Calculated properties

La2CoAlO6 in R-3 was studied in hybrid DFT (HSE06), where its calculated E_g (direct) equals 4.058 eV and its reciprocal of the direction-averaged inverse hole effective mass equals 2.441 m0.

Within r2SCAN+D3(BJ), the NbLuSr2O6 double perovskite(010) surface (8.7 Å thin film) is found to have a calculated E_g (direct) of 3.278 eV.

Within r2SCAN+D3(BJ), a 2D sheet of CaPS3 in R-3 (number of layers: 3) is found to have a calculated E_g (direct) of 3.157 eV.

CdAt2 in P-3m1 was studied in r2SCAN+D3(BJ), where its calculated E_g (direct) equals 2.010 eV.

the SnPb2MgSe4(010) surface in C2/m (4.2 Å thin film) was studied in HSE12, where its calculated E_g (direct) equals 2.765 eV.

The (100) surface of RbBaBr3 in Pmmn (9.8 Å film) was studied in PBEsol+D3(BJ), where its calculated E_g (direct) equals 3.971 eV.

Within HSEsol, a 2D sheet of SnLa2I2 in P-3m1 (number of layers: 2) is found to have a calculated E_g (direct) of 0.694 eV.

A slab cut parallel to the (010) plane of AlScO3 (thickness t ≈ 8 Å (ordered-cell indices)) was studied in hybrid DFT (HSE06), where its calculated E_g (direct) equals 5.029 eV.

Within vdW-DF2, the SnCdK2S4(100) surface in I-4 (18.1 Å thin film) is found to have a calculated E_g (direct) of 1.703 eV.

Within HISS, the BaS3(100) surface in Aea2 (10.3 Å thin film) is found to have a calculated E_g (direct) of 2.634 eV. In the lab, BaS3 (P-421m) shows an optical gap of 2.6 eV (give or take 0.1, at room temperature, from a Tauc plot of transmittance, on a polycrystalline film).

the Pb3Mg2S4Se(11-20) surface in R-3m (6.0 Å thin film) was studied in hybrid DFT (HSE06), where its calculated E_g (direct) equals 0.776 eV.

the Zn2MgS2Se(100) surface in Imm2 (3.9 Å thin film) was studied in DFT (PBEsol), where its calculated E_g (direct) equals 2.772 eV.